DFT results

GdScS3 (Pnma) was studied in PBE+D3, where its mean atomic volume equals 20.8 A^3/atom. As measured, GdScS3 (Pnma) has a volume of 21.24 Å³/atom (diffraction).
Within optB88-vdW, Ta4AlC3 MAX phase (remark: the same as without the splitting, since it is a metal in optB88-vdW) is found to have a highest Γ-point phonon frequency including LO-TO splitting of 668 cm-1.
tetragonal barium peroxide was studied in r²SCANh, where its mean atomic volume equals 16.5 A^3/atom. Experimentally, BaO2 (I4/mmm) has a volume of 16.33 Å³/atom (diffraction).
Within PBE0, triclinic BaPd(IO3)4 (P1) (geometry optimized with r2SCAN) is found to have a calculated smallest direct gap of 4.70 eV. In experiments on it, the band gap is 1.97 eV (UV-vis diffuse reflectance).
tetragonal pentamolybdenum trisilicide (I4/mcm) was studied in revPBE, where its lattice parameter a equals 9.715 Å and its cell length c equals 4.934 Å. Experimentally, it has a = 9.62, c = 4.9 Å (pure, not carbon-stabilised).
monoclinic molybdenum pentafluoride (C2/m) was studied in MS2, where its calculated bandgap energy equals 1.07 eV.
Within LAK, wurtzite gallium nitride is found to have a lattice parameter a of 3.220 Å and a cell length c of 5.238 Å. In experiments on GaN (P63mc), a = 3.189, c = 5.184 Å (α).
cubic Sn2Ta2O7 (Fd-3m) was studied in r²SCAN, where its formation energy per atom equals -2.37 eV per atom.
wurtzite CdSe (P63mc) was studied in LDA, where its c33 equals 90.7 GPa, its c44 equals 13.6 GPa and its c66 equals 15.1 GPa. When CdSe (P63mc) is measured, the C33 is 83.6 GPa (single crystal, 298 K), the C44 is 13.4 GPa and the C66 is 14.4 GPa (wurtzite, single crystal).
Within HSE06+D3, perovskite sodium manganese trifluoride is found to have a c33 of 97.8 GPa, a c44 of 23.0 GPa and a c66 of 28.3 GPa.
Within RPBE, cubic silicon nitride is found to have a calculated bandgap energy of 3.36 eV. Experimentally, it has a band gap of 5.05 eV (γ, spinel, direct).
orthorhombic Ba8Sn4S15 (Pca2_1) was studied in PBE0, where its mean atomic volume equals 29.4 A^3/atom.
tetragonal Cd12Ge17B8O58 (P-4) was studied in PBE0, where its calculated smallest direct gap equals 4.78 eV.
Within optB86b-vdW, Ti2GeC MAX phase (P63/mmc) is found to have a bulk modulus K of 163 GPa. Experimentally, it has a bulk modulus of 211 GPa (298 K, compression).
Fe2Mo3O8 (P63mc) was studied in AM05, where its mean atomic volume equals 10.8 A^3/atom. As measured, it has a volume of 11.16 Å³/atom (diffraction).
tetragonal copper zinc germanium selenide (I-4) was studied in r²SCANh, where its lattice parameter a equals 5.598 Å and its cell length c equals 11.093 Å. When it is measured, a = 5.607, c = 11.04 Å (powder XRD).
Sr2CuO2Br2 (I4/mmm) was studied in BLYP (remark: it relaxed far from the starting structure), where its lattice parameter a equals 4.040 Å and its cell length c equals 28.062 Å. In experiments on Sr2CuO2Br2 (I4/mmm), a = 3.991, c = 17.136 Å (diffraction).
L12 FePt3 was studied in r²SCANh, where its formation energy per atom equals -0.38 eV per atom. When FePt3 (Pm-3m) is measured, the formation enthalpy is -82.78 kJ/mol (high-temperature direct synthesis calorimetry).
CsCl-type HfRu was studied in r²SCAN, where its formation energy per atom equals -0.89 eV per atom. When it is measured, the formation enthalpy is -184 kJ/mol (by calorimetry).
Within QSGW, SbSBr (Pnma) (on the r2SCAN+rVV10 structure) is found to have a calculated smallest direct gap of 3.18 eV. Experimentally, SbSBr (Pnma) has a band gap of 2.22 eV (SbSI type).
Within r²SCAN, rock-salt EuS (Fm-3m) is found to have a cohesive energy E_coh of 5.04 eV per atom. In experiments on it, the cohesive energy is 204.8 kcal/mol (298 K).
Within HSEsol, post-perovskite calcium iridate (remark: in its own antiferromagnetic order) is found to have a magnetic moment of 0.00 μB per atom. In the lab, it shows a saturation moment per atom of 0.008 μB (polycrystal, 5 K, SQUID magnetometry).
Within GGA-PBEsol, skutterudite iridium triantimonide is found to have a vL of 4.59 km/s, a shear-wave speed of 2.63 km/s and a Debye temperature (ΘD) of 297 K. When IrSb3 (Im-3) is measured, the longitudinal speed of sound is 4675 m/s (skutterudite, 298 K, ultrasonic), the transverse speed of sound is 2717 m/s (skutterudite, 298 K, ultrasonic) and the Debye temperature is 303 K (skutterudite).
gamma′-tetrairon nitride was studied in RPBE, where its magnetic moment equals 2.04 μB per atom. Experimentally, it has a saturation moment per atom of 1.77 μB.